formula & symmetry & case & method & remark & result & experiment \\
\hline
TeO3 & Pnma & (100) surface, 13.2 Å film & PBE & - & EA 8.51 eV & - \\
SrNiO2 & Cmcm & - & PBEsol & - & DOS within ~0.2 eV of EF 0.424 states/eV per atom; spin polarisation near the Fermi level -38.20 %; maximum atom-resolved spin moment 0.322 Bohr magnetons & - \\
Pt3Bi2S2 & #199 & - & TPSS & - & DOS within ~0.4 eV of EF 0.239 states/eV per atom & - \\
TaWSe4 & P-3m1 & As substituting for Se (site 4 of 4), 1 in 24 & rev-vdW-DF2 & - & substitution energy 1.66 eV & - \\
MgO & - & - & r²SCAN & - & calculated electronic band gap 5.73 eV & band gap = 7.77 eV (reflectance) \\
HfNi2Sb & #194 & (10-10) facet, film 7.2 angstroms in thickness & r²SCAN & - & surface energy per unit area 2.08 J/m^2 & - \\
half-Heusler MgAgSb & - & Ge atom occupying a Sb lattice site, sublattice concentration 1/8 & LDA (VWN) & - & DOS within ~0.4 eV of EF 0.167 states/eV per atom & - \\
monoclinic KO3Cl & #11 & Te atom occupying a Cl lattice site, sublattice concentration 1/8 & LDA & doubtful: it includes the strain energy of another functional's geometry & substitution energy -0.66 eV & - \\
Ta2NbCN2 & #38 & - & PBE & - & DOS within ~0.2 eV of EF 0.234 states/eV per atom; shear modulus (VRH average) 166.5 GPa; aggregate Young's modulus Y (VRH) 419.3 GPa; Poisson's ratio (Hill) 0.259; longitudinal wave velocity of the polycrystalline aggregate 6.632 km s⁻¹; polycrystalline shear wave velocity 3.783 km s⁻¹ & - \\
Cd3SSeTe & #44 & (100) facet, film 6.6 angstroms in thickness & PBE & - & ⟨dNN⟩ 2.623 Å; film thickness t from the outermost nuclear positions 5.093 Å; minimum atomic pair distance r_min 2.531 Å & - \\
ilmenite-type ZnTiO3 & - & - & PBEsol & - & E_f -2.45 eV/atom & formation enthalpy = -309.1 kcal/mol, or -2.681 eV/atom (298 K) \\
SnGe2Se3 & #8 & (010) facet, film 6.0 angstroms in thickness & LDA & - & ionization potential (IP) 4.87 eV & - \\
Ga4AlP4As & #44 & (100) facet, film 5.8 angstroms in thickness & PBE+D3(BJ) & - & calculated electronic band gap 0.31 eV & - \\
theta-Al2O3 & C2/m & neutral Al vacancy (6-fold site), 30-atom cell & PBE & - & total spin moment per cell 3 Bohr magnetons; maximum atom-resolved spin moment 0.424 Bohr magnetons & - \\
2H-VS2 & #194 & - & PBE+D3(BJ) & - & net magnetic moment μ 0.26 μB/atom & - \\
ThRu2Ge2 & I4/mmm & (100) surface, 4.2 Å film & r2SCAN+D3(BJ)+SOC & - & work function 4.46 eV & - \\